According to r²SCAN, the Na_In defect in rock-salt InAs (space group Fm-3m) (1 in 16) (remark: doubtful) has a substitution energy of -0.17 eV.
At the optPBE-vdW level, monoclinic YSi (space group P21/m) shows a density of states within about 0.4 eV of the Fermi level of 0.546 states/eV per atom.
According to DFT-LDA, the (100) facet of monoclinic Zr2PtGe (space group P21/m) (10.2 Å film) (remark: doubtful: it includes the strain energy of another functional's geometry) has a surface energy of 1.90 J/m2.
At the vdW-DF2 level, the Li_i⁰ defect in monoclinic Ba2Zr6O13 (space group C2/m) (42-atom cell) shows a density of states within about 0.4 eV of the Fermi level of 0.243 states/eV per atom.
At the GGA-PBEsol level, the Ti_Ga defect in rhombohedral GaS (space group R-3m) (1 in 14) shows a net spin moment of the cell of 1 μB and a largest spin moment on one atom of 1.026 μB.
At the GGA-PBEsol level, orthorhombic TiCoAs (space group Pnma) shows a lattice constant a of 6.147 Å, a lattice constant b of 3.661 Å and a lattice constant c of 6.967 Å.
According to r²SCAN, the (010) surface of Zr4Co (space group Ibam) (12.6 Å film) has a surface energy of 1.56 J/m2.
According to BEEF-vdW, tetragonal Fe3Co2 (space group I4/mmm) (remark: doubtful: it includes the strain energy of another functional's geometry) has a formation energy of -0.05 eV/atom.
According to GW (G0W0 from PBE), the (100) facet of orthorhombic CuInTe2 (space group Pmn21) (4.4 Å film) has a calculated band gap of 1.78 eV. In the lab, bulk CuInTe2 (I-42d) shows a band gap of 1.06 eV.
At the GGA-PBEsol level, a (110) thin film of Rh5Ni (about 8 Å thick ({100} on the underlying cubic axes), with Co for the outermost Ni) shows a calculated band gap of 0.00 eV.
According to HSE, the (100) facet of monoclinic BaSF (space group C2/m) (5.9 Å film) has an ionization potential of 4.00 eV.
According to PBEsol+SOC, the (110) facet of tetragonal VPd2Cu (space group P4/mmm) (3.8 Å film) (remark: doubtful: it includes the strain energy of another functional's geometry) has a surface energy of 2.15 J/m2.